periclase (MgO) (-2.4% uniaxial strain along [111]) was studied in LDA, where its lowest q = 0 optical phonon frequency ν_opt (minus sign if imaginary) equals 426.3 cm-1, its orientationally averaged electronic relative permittivity εr,∞ equals 3.083, its static refractive index n(0) averaged over directions equals 1.756 and its optical anisotropy Δn (ne − no) equals -0.011. Experiment gives unstrained MgO (periclase, Fm-3m) a refractive index of 1.74 (visible light). Experiment gives unstrained MgO (rocksalt, Fm-3m) an electronic permittivity of 2.95 (single crystal, 295 K, infrared reflectance).
Within SevenNet-0 (machine-learned potential), Fe2PtCo (I4/mmm) is found to have a bulk modulus B0 of 171 GPa.
ordered MnSe0.25Te0.75 (No. 25) (+5.4% shear strain between [100] and [001]) was studied in rev-vdW-DF2, where its mean NN distance equals 2.579 Å, its shortest Te–X distance (X in the first shell) equals 2.643 Å and its longest Te bond length in the first coordination shell equals 2.661 Å.
ordered InSe0.75S0.25 (No. 156) (+2.4% biaxial strain in the (0001) plane) was studied in PBE+D3(BJ), where its unit cell dimension a equals 4.095 Å, its c-axis length equals 16.12 Å, its theoretical density equals 5.165 g/cm^3, its mean NN distance equals 2.652 Å, its shortest Se–X distance (X in the first shell) equals 2.672 Å and its longest Se bond length in the first coordination shell equals 2.675 Å.
Within r2SCAN, TiFeCoO5 (No. 8) is found to have a total magnetic moment per atom of 0.00 μB/atom.
Within SevenNet-l3i5 (machine-learned potential), Cu2SiO4 (No. 121) (remark: not the ground state) is found to have a heat of formation of -1.39 eV/atom.
NbMo2CN2 (No. 6) was studied in PBEsol, where its theoretical density equals 8.258 g/cm^3, its mean NN distance equals 2.028 Å, its unit cell dimension a equals 5.058 Å, its lattice parameter b equals 2.853 Å, its c-axis length equals 5.176 Å and its β (conventional cell) equals 119.0 deg.
AuRbSe (No. 63) was studied in PW91, where its hole conductivity effective mass (directional harmonic mean) equals 0.857 m₀.